Calculated properties

At the r2SCAN level, rhombohedral LaLu(CN2)3 in R3c shows a D_calc of 3.81 g/cm³, an E_hull (compound itself excluded from the hull) of 24 meV/atom and an energy of cohesion of 6.33 eV per atom. At the G0W0@r²SCAN (with r²SCAN's spin-orbit coupling added) level, triclinic Zr3TeO8 in P1 shows a calculated G0W0+SOC direct band gap of 4.65 eV and a calculated offset of the smallest direct gap above the band gap in G0W0 with SOC of 0.31 eV. At the r²SCAN+rVV10 level, tetragonal ordered In0.875Al0.125As in P-42m shows a calculated band gap E_g of 0.42 eV. At the r2SCAN level, the (20-21) face of hexagonal Nd3MgAlS7 in P63 (another cut of the same face) shows a surface energy per unit area of 0.78 J/m². As measured, YAl3 (P63/mmc) has a formation enthalpy of -186 kJ/mol (give or take 0.019, at 298 K, by high-temperature Calvet calorimetry). According to r2SCAN, BaPb3-type YAl3 has an E_f of -0.47 eV per atom. According to PBEsol, Hf3TaMo4C8 in P63/mmc (compare: mixture) has a PBEsol equilibrium volume of 10.84 A^3/atom and an energy of formation ΔE_f (GGA-PBEsol) of -0.555 eV per atom. According to r2SCAN, cubic MgZrNi4 in F-43m has an atomic volume of 13.1 A^3/atom. According to r²SCAN+U, monoclinic Li3FeO4 in P2/c has a max. atomic moment of 2.56 μB, a magnetization of 0.00 T and a lowest energy among non-FM spin configurations, referenced to FM of -22 meV per magnetic atom. At the r2SCAN level, orthorhombic Ti4N3 in Cmmm shows a magnetic moment per atom of 0.00 μB per atom. At the r²SCAN+rVV10 level, the (100) surface of Tl2Cd13Te16 in P-4m2 shows a surface energy per unit area of 0.40 J/m². According to r2SCAN, monoclinic NbMoO4 in P21 has an atomic volume of 11.4 A^3/atom. According to r2SCAN, orthorhombic ScCoSi in Pnma has a D_calc of 5.03 g/cm³, an E_hull (compound itself excluded from the hull) of -58 meV/atom, an energy of cohesion of 5.25 eV per atom and a D(E_F) of 0.32 per eV per atom.